Calculated properties

VPtSe4, two-dimensional structure; DFT-r2SCAN (remark: doubtful); electron affinity 4.80 eV
orthorhombic Ba2CuO3 (Immm, #71), substitutional F impurity at the O site (next to 2 Cu), 1 of 15 replaced; DFT (LDA) (remark: doubtful: it includes the strain energy of another functional's geometry); substitution energy E_sub -1.36 eV
hexagonal ordered W0.25Mo0.75Se2 (P-6m2, #187); DFT (LDA); calculated largest E_g near the Fermi energy 0.804 eV; calculated energy gap between occupied and unoccupied states 0.804 eV
hexagonal LaRu2Ga3 (P6/mmm, #191), neutral Ru vacancy, 36-atom host supercell; DFT-r2SCAN; average outward displacement of the defect's nearest neighbors 0.004 angstrom; maximum host-atom displacement 0.148 angstrom
cubic Ba6HfO8 (Fm-3m, #225), neutral interstitial Ba, 30-atom host supercell, chemical potentials taken from the elemental phases; DFT-r2SCAN; formation energy 1.23 eV
MgScGa (Pnma), (100) surface, 13.0 Å film; TM; near-Fermi-level density of states (DOS, window half-width ≈ 0.2 eV) 0.546 states/eV per atom
monoclinic LaMnOTe2 (C2/m, #12); DFT-r2SCAN (remark: not the ground state); near-Fermi-level density of states (DOS, window half-width ≈ 0.4 eV) 0.207 states/eV per atom; highest spin moment of any atom 4.161 Bohr magnetons
orthorhombic HfV2P (Cmcm, #63); DFT-PBEsol; near-Fermi-level density of states (DOS, window half-width ≈ 0.4 eV) 0.579 states/eV per atom
Mg3V2O8 (Cmce), Ti substituting for V, 1 in 4; BEEF-vdW; net μ_spin per cell 1 Bohr magnetons; highest spin moment of any atom 0.264 Bohr magnetons
Fr2ScInCl6 (Fm-3m); DFT-PBEsol; average high-frequency dielectric constant 3.633; polarization-averaged long-wavelength refractive index 1.906; extraordinary minus ordinary refractive index 0.000
CuAl4 (R-3m), (0001) surface, 11.1 Å film; EAM (force field); surface energy per unit area 0.90 J/m2
monoclinic In2AlN2P (Pm, #6), substitutional Si impurity at the P site (next to 4 In), 1 of 4 replaced; DFT-HSE06; near-Fermi-level density of states (DOS, window half-width ≈ 0.4 eV) 0.055 states/eV per atom
tetragonal Ba2Ca2SbBiS (I4mm, #107), (100) face, 13.0 Å thick; DFT-r2SCAN; surface energy per unit area 0.67 J/m2
pucherite (BVO); rMS-RPBEl (remark: doubtful: the k-points may have missed a band edge, or a crossing of bands); calculated E_g 2.90 eV
orthorhombic ZrSeS (Imma, #74); r2SCANh; calculated E_g 0.82 eV; vs experiment: ZrSeS (P-3m1): band gap 1.46 eV (single crystal, n-type, approximate)
tetragonal Ba8Ca (I4/mmm, #139), (001) face, 9.4 Å thick; DFT-HSE06 (remark: doubtful: it includes the strain energy of another functional's geometry); surface energy per unit area 0.30 J/m2
trirutile nickel tantalate, substitutional Au impurity at the Ta site, 1 of 8 replaced; DFT-HSE06; calculated largest E_g near the Fermi energy 2.373 eV; calculated energy gap between occupied and unoccupied states 2.373 eV; net μ_spin per cell 8 Bohr magnetons; highest spin moment of any atom 1.756 Bohr magnetons
trigonal SnSSe (P3m1, #156), neutral S antisite on the Sn site (site 3 of 4), 36-atom host supercell; PBEsol+D3(BJ); calculated largest E_g near the Fermi energy 0.606 eV; calculated energy gap between occupied and unoccupied states 0.606 eV; vs experiment: SnSSe (alloy, P-3m1): band gap 1.59 eV (nanostructure, diffuse reflectance)
cubic V15Rh (Pm-3m, #221), neutral vanadium vacancy (site 1 of 4), rhodium-rich, 32 atoms/cell; DFT-PBEsol; formation energy 2.80 eV
Pd5CuGa6 (C2/m), neutral Pd vacancy (site 2 of 3), 36-atom cell; DFT-HSE06; near-Fermi-level density of states (DOS, window half-width ≈ 0.4 eV) 0.245 states/eV per atom
trigonal FeCo6Pd (P3m1, #156); DFT-r2SCAN (remark: without LO-TO splitting); highest Γ-point phonon frequency 320 1/cm
tetragonal lithium chloride (P42/mnm, #136), (110) face, 11.6 Å thick; DFT-PBEsol; surface energy per unit area 0.54 J/m2
rhombohedral zirconium(IV) nitride (R-3m, #166); DFT-HSE06; unit-cell parameter a 3.419 angstrom; lattice parameter c 25.24 angstrom; D_calc 6.428 g cm⁻³; mean NN distance 2.141 angstrom; shortest interatomic distance 2.041 angstrom; vs experiment: Zr3N4 (phase not stated): density 5.9 g/cm³
monoclinic Y6AuSe5 (C2/m, #12); SCAN+rVV10; near-Fermi-level density of states (DOS, window half-width ≈ 0.4 eV) 0.344 states/eV per atom